Compound & Symmetry & Functional & Remark & Result & experimental value \\
\hline
LiHfSe2 & R-3m & DFT (r2SCAN) & - & net spin moment 0.00 μB per atom & - \\
Ba$_{2}$InO$_{6}$Ta & P4/mmm, #123 & r2SCAN+rVV10 & - & net spin moment 0.00 μB per atom & - \\
stannite-type Ag$_{2}$GeS$_{4}$Zn & - & HSEsol & - & theoretical band gap 1.68 eV & band gap 2.5 eV (tetragonal) \\
NaSbSe$_{2}$ & R$\bar{3}$m, #166 & DFT (r2SCAN) & - & V/N 25.8 Å3/atom & - \\
Li$_{2}$MnO$_{4}$Si & Cc, #9 & r2SCAN+U & - & V/N 10.7 Å3/atom & Li2MnO4Si (Pmn21): volume 10.52 Å³/atom (295 K, diffraction) \\
ordered W$_{0.5}$Mo$_{0.5}$Te$_{2}$ & P$\bar{6}$m2, #187 & r2SCAN+rVV10 & - & density ρ 8.48 g/cm^3; E$_{hull}$ (compound itself excluded from the hull) 16 meV/atom; cohesive energy E$_{c}$ 4.23 eV/atom & - \\
AlVBO4 & Pnma & DFT (r2SCAN) & - & density ρ 4.24 g/cm^3; E$_{hull}$ (compound itself excluded from the hull) 50 meV/atom; cohesive energy E$_{c}$ 6.45 eV/atom & - \\
PaOs2Si2 & I4/mmm & DFT (r2SCAN) & the magnetic order is undecided & maximum magnetic moment on an individual atom 0.18 μ_B; net magnetization 0.03 T; abs((N_↑ − N_↓)/(N_↑ + N_↓)) at E$_{F}$ 19 %; magnetic energy difference ΔE = E$_{other}$ − E$_{FM}$ (lowest-energy other order) 1 meV per magnetic atom & - \\
Al$_{2}$SiZr & I4/mmm, #139 & DFT (PBE) & - & net spin moment 0.00 μB per atom & - \\
CeScSi & I4/mmm, #139 & DFT (PBE) & - & V/N 23.8 Å3/atom & volume 24.26 Å³/atom (diffraction) \\
Cs4BaMnSe4 & I-4 & DFT (PBE) & - & maximum magnetic moment on an individual atom 4.17 μ_B; net magnetization 0.00 T; magnetic energy difference ΔE = E$_{other}$ − E$_{FM}$ (lowest-energy other order) -1 meV per magnetic atom & - \\
K2OsO2(OH)4 & I4mm & r2SCAN+rVV10 & - & density ρ 4.16 g/cm^3; E$_{hull}$ (compound itself excluded from the hull) 101 meV/atom; cohesive energy E$_{c}$ 4.10 eV/atom & - \\
TlTaF6 & Fm-3m & DFT (r2SCAN) & - & density ρ 3.95 g/cm^3; E$_{hull}$ (compound itself excluded from the hull) 31 meV/atom; cohesive energy E$_{c}$ 5.09 eV/atom & - \\
C$_{3}$CsFeN$_{3}$ & R3m, #160 & DFT (r2SCAN) & - & ΔE$_{f}$ -0.22 eV/atom & - \\
cubic Zn$_4$AlP & #216 & hybrid DFT (HSE06) & - & ΔE$_{f}$ 0.32 eV/atom & - \\
F$_{3}$O$_{3}$PSr$_{2}$ & P$\bar{1}$, #2 & DFT (r2SCAN) & - & net spin moment 0.00 μB per atom & - \\
TaWSe & P4/nmm & r2SCAN+rVV10 & - & ΔE$_{f}$ -0.34 eV/atom & - \\
AlO$_{4}$Ta & Cmmm, #65 & hybrid DFT (HSE06) & - & theoretical band gap 3.49 eV & - \\
AsFeMn$_{2}$O$_{6}$ & R3, #146 & r2SCAN+U & - & ΔE$_{f}$ -1.78 eV/atom & - \\
Li$_{4}$MgP$_{2}$ & R3m, #160 & LAK & - & theoretical band gap 2.16 eV & - \\
corundum-type Cr$_{2}$O$_{3}$ & - & DFT (PBE) & - & bulk elastic modulus 207 GPa & bulk modulus 234 GPa \\
Li2Fe3RuO8 & C2/m & r2SCAN+U & - & ΔE$_{f}$ -1.70 eV/atom & - \\
B$_{2}$EuHfO$_{6}$ & R$\bar{3}$, #148 & the free ion's multiplets & - & effective paramagnetic moment μ$_{eff}$ of the isolated f-electron ion at 300 K 7.9 μ_B & - \\
BaPbCu4O6 & C2221 & DFT (r2SCAN) & - & density ρ 6.96 g/cm^3; cohesive energy E$_{c}$ 4.30 eV/atom & - \\